Simulation summary

At the PBEsol level, InNb4C3 (P6_3/mmc) (-0.8% [0001] uniaxial strain) shows a volume of 13 Å³ per atom.

According to PET-MAD-S 1.6 (machine-learned potential), Sn2Si3Ge5 (I-4m2) has a volume of 24 Å³ per atom.

At the PBE level, rutile tin dioxide shows a volume of 13 Å³ per atom. In the lab, it shows a volume of 11.92 Å³/atom (diffraction).

At the PBE level, L12 scandium trialuminide shows a volume of 17 Å³ per atom.